Computed values

1. Be9BO9N (Cm, #8): DFT (r2SCAN) magnetization M 0.00 μB/atom
2. HoFe4Ge2 (Pnnm, #58): DFT (PBE) shear elastic modulus 60 GPa, Young's modulus (Y) 155 GPa
3. InTeI (P3m1, #156): r2SCAN+rVV10 formation energy from the elements -0.51 eV/atom
4. Na2Mn(SO4)F2 (C2/c): DFT (r2SCAN) computed E_gap 3.38 eV
5. Rb2CuTaSe4 (Fddd, #70): DFT (PBE) atomic volume 32.8 Å³/atom [measured: volume = 31.01 Å³/atom (diffraction)]
6. K2ReF6 (P-3m1): DFT (r2SCAN) atomic volume 14.9 Å³/atom [measured: volume = 15.34 Å³/atom (diffraction)]
7. Ta2VO6 (P4_2/mnm, #136): DFT (PBE) computed minimum direct energy gap 0.26 eV
8. SrTa2O3(BO3)2 (R32, #155): r2SCAN with spin-orbit coupling VBM spin splitting (r2SCAN) 0.000 meV, valence-band-edge Rashba constant calculated with r²SCAN 0.00 eV Å, r2SCAN split-off energy at the conduction band minimum 0.334 eV, r2SCAN spin splitting at the conduction band minimum 3 meV, Rashba parameter at the conduction band minimum (r2SCAN) 0.10 eV Å
9. (SOCl2)(PO2Cl3) (Cm): r2SCAN+D4 density ρ 1.72 g/cm^3, formation energy ΔE_cp relative to the most competing phases 175 meV atom⁻¹
10. NaNi3CoO5 (P2/m): DFT (r2SCAN) largest local moment 1.59 μ_B, saturation magnetisation μ_0M_s 0.00 T, ferromagnetic stabilization energy relative to the lowest competing magnetic order -108 meV per magnetic atom
11. LiZnBN2 (I-4m2, #119): derived from the RPA on formation and cohesion (on PBEsol's orbitals) random-phase approximation (RPA) formation energy E_f normalized per N atom -1.61 eV
12. InGeTe2 (R-3m, #166): r2SCAN+rVV10 atomic volume 27.8 Å³/atom
13. Rb2LiLuF6 (Fm-3m): DFT (PBE) magnetization M 0.00 μB/atom
14. Pb2CdF6 (P-3m1, #164): DFT (r2SCAN) formation energy from the elements -2.52 eV/atom
15. Ra3Pr4O9 (R3): DFT (r2SCAN) (remark: 4f moments left out) magnetization M 0.00 μB/atom
16. rubidium tetrabromoaurate(III) (RbAuBr4) (P2_1/c, #14), gap: HSE06, wavelength: 589, thickness: 500: an independent-particle absorption spectrum (r2SCAN+rVV10, shifted to HSE06's gap) computed absorption onset relative to the band gap 0.12 eV, spread in the absorption edge across light polarizations 0.04 eV, absorption coefficient at 589 nm 0.00 per μm, photovoltaic efficiency limit for an absorber thickness of 500 nm 11.0 %, n at 589 nm 2.43, Δn at 589 nm 0.368 [measured: RbAuBr4 (phase not stated): refractive index = 2.02 (at 589 nm, middle principal value)]